First-principles data

Task: estimate the PW91 result for TiO₂ (P3₂21) (-0.8% biaxial strain in the (0001) plane).
Answer: cell volume per atom 19.9 A^3/atom
Measurements on unstrained TiO2 (P42/mnm) find a volume of 10.41 Å³/atom (diffraction).

Task: estimate the PBE result for Ti₈Si₅Ge₃ (C2/m) (-1% biaxial strain in the (100) plane).
Answer: cell volume per atom 15.2 A^3/atom

Q: What does rev-vdW-DF2 give for AlB₂N₃ (P3m1) (at 2 GPa)?
A: The cell volume per atom is 8.1 A^3/atom.

Q: What does PBEsol give for GaAs (R3̄m)?
A: The cell volume per atom is 23.0 A^3/atom.
Experiment gives GaAs (F-43m) a volume of 22.59 Å³/atom (diffraction).

Q: What does PBE give for ZrSi₂O₆ (C2) (-2% uniaxial strain along [100])?
A: The cell volume per atom is 16.2 A^3/atom.

Task: estimate the PBE result for Zr₃Mo₃Bi₂ (R32).
Answer: cell volume per atom 19.9 A^3/atom

Task: estimate the r2SCAN result for Hf3Ge3N8 (C2).
Answer: cell volume per atom 12.4 A^3/atom

Task: estimate the rigid-ion Morse (force field) result for Ba₂TiSnO₆ (P4/mmm) (+3% biaxial strain in the (001) plane).
Answer: cell volume per atom 13.9 A^3/atom

Task: estimate the LDA result for In₃AlSe₄ (I4̄2m).
Answer: cell volume per atom 24.9 A^3/atom

Task: estimate the r2SCAN result for tetragonal Mo2B (I4/mcm) (+1% biaxial strain in the (001) plane).
Answer: cell volume per atom 12.3 A^3/atom
In the lab, unstrained Mo2B (I4/mcm) shows a volume of 12.15 Å³/atom (diffraction).

Q: What does vdW-DF give for Ni₄CuIn₅ (P4/m)?
A: The cell volume per atom is 16.7 A^3/atom.

Task: estimate the PBE+D3(BJ) result for WSTe (P3̄m1).
Answer: cell volume per atom 20.7 A^3/atom

Q: What does r2SCAN give for ThCoSn₄ (Cmcm)?
A: The cell volume per atom is 23.4 A^3/atom.

Q: What does PBEsol give for MnCo₃ (P4/mmm) (-1% biaxial strain in the (001) plane)?
A: The cell volume per atom is 11.0 A^3/atom.

Task: estimate the LDA result for bcc Fe (Im3̄m).
Answer: cell volume per atom 10.4 A^3/atom
Experimentally, it has a volume of 11.78 Å³/atom (diffraction).

Task: estimate the PBE+U result for RbScCo₂F₁₀ (Pmma).
Answer: cell volume per atom 13.5 A^3/atom

Task: estimate the SevenNet-0 (machine-learned potential) result for WAl₁₂ (Im3̄).
Answer: cell volume per atom 16.8 A^3/atom

Q: What does PET-MAD-S 1.6 (machine-learned potential) give for ScHf₅ (P6̄2m) (at 4 GPa)?
A: The cell volume per atom is 21.7 A^3/atom.

Q: What does PBEsol give for AgCuIn₄ (I422)?
A: The cell volume per atom is 20.4 A^3/atom.

Task: estimate the PET-OMat-S (machine-learned potential) result for BaNaAgSnSe₄ (C2) (at 4 GPa).
Answer: cell volume per atom 26.6 A^3/atom

Task: estimate the LDA result for LiCuPbN₂ (P4̄m2) (at 4 GPa).
Answer: cell volume per atom 12.1 A^3/atom

Task: estimate the PET-MAD-S 1.6 (machine-learned potential) result for Ge₅Si₃ (Cm) (+1% biaxial strain in the (001) plane).
Answer: cell volume per atom 22.0 A^3/atom

Task: estimate the PBE result for SrLuCuS3 (Cmcm) (+3% biaxial strain in the (001) plane).
Answer: cell volume per atom 22.4 A^3/atom
In the lab, unstrained SrLuCuS3 (Cmcm) shows a volume of 21.15 Å³/atom (298 K, diffraction).

Task: estimate the PBEsol result for MoWO₅ (Amm2).
Answer: cell volume per atom 13.0 A^3/atom